Simulation summary

Task: estimate the PBEsol result for Cu₄InGaAl₂S₈ in Amm2, #38 (-2% uniaxial strain along [100]).
Answer: V/N 18.7 Å3/atom

Task: estimate the rev-vdW-DF2 result for ordered TiS₀.₅Se₁.₅ in P-1, #2.
Answer: V/N 21.7 Å3/atom

Q: What does evGW@r2SCAN give for S in P3₂21, #154 (+4.5% biaxial strain in the (11-20) plane)?
A: The calculated electronic band gap is 4.12 eV.
As measured, unstrained S (native sulfur, Fddd) has a band gap of 2.6 eV (approximate).

Task: estimate the HSE06+BSE result for BaF2 in P63/mmc (at 8 GPa).
Answer: R(589 nm) 7.350 %, refractive index n (λ = 589 nm) 1.744, refractive index n (λ = 193 nm) 2.035 and extinction coefficient k at 193 nm 0.000
In experiments on BaF2 (Fm-3m) at ambient pressure, the refractive index is 1.46 (infrared optical material).

Q: What does PBEsol give for PtAu3Pd3Al in C2/c?
A: The heat of formation is -0.32 eV atom⁻¹.

Q: What does PBEsol+D3 give for SrGeF in R-3m, #166?
A: The hole effective mass mh* harmonically averaged over directions is 1.030 m₀, the Hill shear modulus is 37.08 GPa, the Young's modulus (Voigt–Reuss–Hill average) is 92.74 GPa, the elastic tensor component C11 is 116.7 GPa and the elastic tensor component C12 is 44.44 GPa.

Task: estimate the r2SCAN result for Sr₁₀N₄SeS₃ in P1, #1.
Answer: average electron effective mass 0.31 m₀

Q: What does PBEsol give for Ru₉O₁₀ in P-1, #2?
A: The lowest q = 0 optical phonon frequency ν_opt (minus sign if imaginary) is 72.84 1/cm.

Q: What does r2SCAN give for VFe₅Al₄ in P4/mmm, #123?
A: The V/N is 11.7 Å3/atom.

Task: estimate the vdW-DF-cx result for CsSnBiBr₆ in P312, #149.
Answer: calculated smallest valence-to-conduction band gap at the same k-point 2.557 eV

Q: What does PET-OMat-S (machine-learned potential) give for Co₄CuRhAl₂ in Cmmm, #65 (remark: without LO-TO splitting)?
A: The highest optical phonon frequency at Γ is 343 1/cm.

Task: estimate the r2SCAN+D3(BJ)-ATM result for AgZnGaSe₃ in Cm, #8 (+1.5% uniaxial strain along [010], other dimensions held).
Answer: strain energy 1.524 meV/atom and uniaxial stress σ (positive in tension) 1.350 GPa

Task: estimate the MACE-MPA-0 (machine-learned potential) result for Ba₃ZrTiRuO₉ in Amm2, #38.
Answer: heat of formation -2.83 eV atom⁻¹

Task: estimate the PBE+U result for DyEu₂Fe₆Sn₅ in Immm, #71.
Answer: heat of formation -0.17 eV atom⁻¹

Task: estimate the PBEsol result for MgGa₂SiAs₄ in Fmm2, #42.
Answer: V/N 23.1 Å3/atom

Q: What does SevenNet-l3i5 (machine-learned potential) give for HfFeMg₄ in F-43m, #216 (remark: not the ground state)?
A: The heat of formation is 0.47 eV atom⁻¹.

Task: estimate the LDA result for BiSb₃P₄S₄ in P1, #1.
Answer: calculated smallest valence-to-conduction band gap at the same k-point 0.409 eV

Task: estimate the HSE06 result for Ba₂ZnUO₆ in Fm-3m, #225 (remark: doubtful).
Answer: hole effective mass mh* harmonically averaged over directions 1.181 m₀

Task: estimate the PBEsol+D3(BJ) result for AgCd2GaS4 in Pmn21 (-3.6% uniaxial strain along [001], other dimensions held).
Answer: calculated smallest valence-to-conduction band gap at the same k-point 1.314 eV
In the lab, unstrained AgCd2GaS4 (Pmn21) shows a band gap of 2.15 eV (300 K).

Task: estimate the r2SCAN result for NbGe in Immm, #71 (+1.5% uniaxial strain along [100]).
Answer: distance from germanium to the furthest atom in its first coordination sphere 2.708 Å and mean transverse strain ε_trans -0.310 %

Q: What does r2SCAN give for Lu₃MnFeSb₃O₁₄ in R-3m, #166 (on the lattice of La3MnFeSb3O14)?
A: The density of states within about 0.4 eV of the Fermi energy is 0.205 states/eV per atom, the degree of spin polarisation around EF is -91.47 % and the highest spin magnetic moment among all atomic sites is 4.559 μB.

Q: What does GW (G0W0 from r2SCAN) give for AlSe in P63mc?
A: The calculated electronic band gap is 2.17 eV.

Q: What does PBEsol give for Pt₃SiGe₄ in Pm, #6 (remark: without LO-TO splitting)?
A: The highest optical phonon frequency at Γ is 352 1/cm.

Q: What does r2SCAN give for InGa₃Al₃As₇ in R3m, #160 (-1.5% biaxial strain in the (0001) plane)?
A: The hole effective mass mh* harmonically averaged over directions is 0.257 m₀, the strain energy is 5.494 meV/atom and the mean in-plane stress (negative in compression) is -2.548 GPa.